lanthanum cobalt boride LaCo3B2 (#63)
functional: r2SCAN meta-GGA
maximum atomic magnetic moment μ_max: 1.38 μB
saturation magnetisation μ_0M_s: 0.34 T
magnitude of the spin polarization at the Fermi level: 9 %
E(lowest non-FM order) − E(FM): 0.0 meV per magnetic atom

alpha-MoCl3
functional: r2SCAN+rVV10
maximum atomic magnetic moment μ_max: 1.63 μB
saturation magnetisation μ_0M_s: 0.00 T

tungsten fluoride WF3 (#204)
functional: r2SCAN+U
net spin moment: 0.00 μ_B/atom

Pd2F5 (C2)
functional: r2SCAN meta-GGA
maximum atomic magnetic moment μ_max: 1.22 μB
saturation magnetisation μ_0M_s: 0.00 T

Ca2CoTaO6 (P21/c)
functional: DFT (PBE)
net spin moment: 0.00 μ_B/atom

Co2InSe2 (I4/mmm)
functional: r2SCAN meta-GGA
enthalpy of formation: -0.19 eV per atom

manganese tungsten bromide Mn2WBr7 (#3)
functional: r2SCAN+U+rVV10
net spin moment: 0.00 μ_B/atom

Ni3TeO6 (#163)
functional: r2SCAN+U
computed smallest direct band-gap energy Eg,dir: 2.29 eV
experimental value: Ni3TeO6 (R3): band gap 2.6 eV (single crystal, optical transmittance)

hexagonal LaBr3 (P63/m)
functional: DFT (PBE)
net spin moment: 0.00 μ_B/atom

BaLuScO4 (Cmcm)
functional: r2SCAN meta-GGA
ρ: 7.03 g/cc
formation energy with respect to competing phases: 10 meV per atom
cohesive energy of the solid: 6.69 eV per atom

RhPd7 intermetallic (#225)
functional: DFT (PBE)
mean atomic volume: 15.2 Å³/atom

KSbS2 (#9)
functional: r2SCAN+rVV10
enthalpy of formation: -0.84 eV per atom

lutetium scandium chloride LuScCl3 (#12)
functional: HSEsol
computed smallest direct band-gap energy Eg,dir: 1.23 eV
ρ: 4.71 g/cc

(C12H8Cl)Cl (#2)
functional: r2SCAN+D4
ρ: 1.58 g/cc
formation energy with respect to competing phases: 249 meV per atom

La2PoI2 (P-3m1)
functional: DFT (PBE)
net spin moment: 0.00 μ_B/atom

strontium lead fluoride SrPb3F8 (#139)
functional: PBE0
computed smallest direct band-gap energy Eg,dir: 6.96 eV
ρ: 6.92 g/cc
formation energy with respect to competing phases: 0 meV per atom